With rev-vdW-DF2, we obtain for CoPSe3 in R-3, #148 (at 8 GPa) a mean atomic volume of 17.2 Å³ per atom.
In the lab, unstrained RuO2 (P42/mnm) shows a volume of 10.45 Å³/atom (diffraction). With PBEsol, we obtain for RuO2 in P4_2/mnm, #136 (+2% biaxial strain in the (001) plane) a mean atomic volume of 10.5 Å³ per atom.